Calculated properties

rev-vdW-DF2 gives HfSn₂PtSe₈ (P2/m) a volume of 25.2 Å³ per atom.
hybrid DFT (HSE06) gives Ba₂SrMgS₄ (P2/m) a volume of 27.4 Å³ per atom.
DFT (r2SCAN) predicts that B₅Al₃N₄As₄ (R3m) has a volume of 12.0 Å³ per atom.
DFT (PBEsol) predicts that Mn4CoNi3 (Fmm2) has a volume of 10.7 Å³ per atom.
DFT-LDA gives SrAlB₂O₆ (R3̄) (at 4 GPa) a volume of 10.0 Å³ per atom.
DFT (PBEsol) gives Co₄FePtNi₁₂ (P1̄) (-2% uniaxial strain along [100]) a volume of 10.7 Å³ per atom.
BEEF-vdW predicts that BaScRhO₆ (P312) has a volume of 16.1 Å³ per atom.
DFT-LDA gives oxygen (I4/mmm) a volume of 9.6 Å³ per atom.
DFT (PBEsol) gives Cu₂AuSn (P4/mmm) a volume of 15.4 Å³ per atom.
DFT (PBEsol) predicts that HfNb₂WC₃ (R3m) (at 1.5 GPa) has a volume of 12.2 Å³ per atom.
DFT (r2SCAN) predicts that Sc₃CuO (Cmcm) (at 4.5 GPa) has a volume of 15.5 Å³ per atom.
r²SCAN+rVV10 predicts that cubic germanium selenide (at 2 GPa) has a volume of 21.2 Å³ per atom. When GeSe (Pnma) at ambient pressure is measured, the volume is 22.57 Å³/atom (diffraction).
r²SCAN+SOC gives Ir4CuAuZn6 (C2/m) (Immm order) a volume of 13.7 Å³ per atom.
PET-OMat-S (machine-learned potential) gives YPdP (P-6m2) a volume of 19.0 Å³ per atom.
DFT (PBEsol) predicts that SrCa₃Ge₄O₁₂ (Pm) has a volume of 10.6 Å³ per atom.
DFT (PBEsol) predicts that Ag2PbSiO4 (I-4) (at 4 GPa) has a volume of 13.6 Å³ per atom.